| crystal | space group | system | experiment | theory | remark | result |
|---|---|---|---|---|---|---|
| CaGa2P2O7 | R32 | - | - | r2SCAN | - | formation energy -2.21 eV per atom |
| BaBOF3 | P2_1/c | silicon incorporated on the boron sublattice, 1 of 8 replaced | - | DD-RSH-CAM | - | theoretical gap between filled and empty levels 5.197 eV; net spin moment of the cell 1 μB; largest spin moment on one atom 0.115 μB |
| Ni7Zn3 | C2/m | - | - | SevenNet-0 (machine-learned potential) | without LO-TO splitting | highest zone-center phonon 264 cm⁻¹ |
| LaY2RhPd2Sn3 | Amm2 | - | - | AM05 | - | density of states within about 0.2 eV of the Fermi level 0.528 states/eV per atom |
| YSc3Al4N8 | Cm | neutral Al vacancy (site 4 of 4), 48-atom cell, from the pure elements | - | PBEsol | doubtful | formation energy 7.33 eV |
| (010) MgCdZnS3 surface | Imm2 | slab thickness = 7.9 Å | - | HSE06 | - | mean distance to the nearest neighbour 2.370 Å; distance between the film's outermost nuclei 6.367 Å; shortest distance between two atoms 2.298 Å |
| Sc4NS | C2/m | (010) surface, 6.7 Å film | - | BEEF-vdW | - | work function 3.29 eV |
| V2AlN | R-3m | - | - | PBEsol | - | lowest optical phonon at the zone centre (negative if imaginary) 164.6 cm⁻¹ |
| TiNbAlC | P-3m1 | - | - | r2SCAN | - | lattice constant a 3.078 Å; lattice constant c 13.86 Å |
| CsLiAg2Br4 | I222 | - | - | PBEsol | - | mean electronic relative permittivity 3.645; long-wavelength refractive index (mean over directions) 1.909 |
| AlB2P3 | P63mc | Ga substituting for B (site 2 of 2), 1 in 16 | - | r2SCAN | - | lattice constant a 3.424 Å; lattice constant c 17.48 Å; mean distance from the doped site to its 4 nearest neighbours 2.259 Å; change in volume per atom 2.540 % |
| Pd4NiPt4 | I4/mmm | - | - | EAM (force field) | - | elastic constant C44 92.61 GPa; highest zone-centre vibration of the computed cell 196.4 cm⁻¹; energy of mixing from Pd4Ni5 and Pd4Pt5 in the I4/mmm structure -30.86 meV/atom; Poisson's ratio (Hill average) 0.381; longitudinal speed of sound in a polycrystal 4.658 km/s; transverse speed of sound in a polycrystal 2.041 km/s |
| Ti3GeO8 | P2 | neutral oxygen vacancy (site 2 of 4), 24-atom host supercell, chemical potentials taken from the elemental phases | - | PBEsol | - | formation energy 4.85 eV |
| (11-20) NbCuSe2 surface | P6_3mc | slab thickness = 7.0 Å | - | r2SCAN | - | mean distance to the nearest neighbour 2.396 Å; distance between the film's outermost nuclei 6.099 Å; shortest distance between two atoms 2.309 Å |
| (100) Au3InSb2 surface | I4/mmm | slab thickness = 7.9 Å | - | N12-SX | doubtful: it includes the strain energy of another functional's geometry | surface energy 0.63 J/m² |
| CoCuSnBi | P3m1 | - | - | SevenNet-l3i5 (machine-learned potential) | - | lowest optical phonon at the zone centre (negative if imaginary) 92.92 cm⁻¹ |
| Cd2HgZn3Se6 | P3m1 | antimony incorporated on the cadmium sublattice (site 2 of 2), doped with 12.5% antimony | - | HSE06 | - | theoretical widest gap near the Fermi level 1.020 eV; theoretical gap between filled and empty levels 0.000 eV |
| Ag2HgI4 | P-42m | - | Ag2HgI4 (I-4): band gap = 2.45 eV (nanostructure, diffuse reflectance) | DD-r2SCANH | - | theoretical widest gap near the Fermi level 2.799 eV; theoretical gap between filled and empty levels 2.799 eV |
| ScAl5N6 | P31m | - | - | MACE-MPA-0 (machine-learned potential) | - | shear modulus (Hill average) 90.81 GPa; Young's modulus (Hill average) 229.9 GPa; elastic constant C11 312.7 GPa; elastic constant C12 123.4 GPa; elastic constant C13 97.81 GPa; elastic constant C33 230.4 GPa |
| (010) Mg2Cd2S3Se surface | Cm | slab thickness = 4.1 Å | - | r2SCAN+D3(BJ)-ATM | - | ionization energy 6.54 eV |
| MgZn7S5Se3 | P3m1 | Te substituting for S (site 5 of 5), 1 in 15 | - | SOGGA | doubtful: it includes the strain energy of another functional's geometry | substitution energy 1.06 eV |
| VNbCSn | P-3m1 | molybdenum incorporated on the vanadium sublattice, 1 of 8 replaced | - | r2SCAN | - | substitution energy 0.75 eV |
| Cu2MnGeS4 | Fmm2 | - | - | HSE06 | - | magnetic moment 0.62 μB per atom |
| Pd3Au2In3 | P6_3/mcm | platinum incorporated on the gold sublattice, 1 of 8 replaced | - | PBEsol | - | density of states within about 0.4 eV of the Fermi level 0.445 states/eV per atom |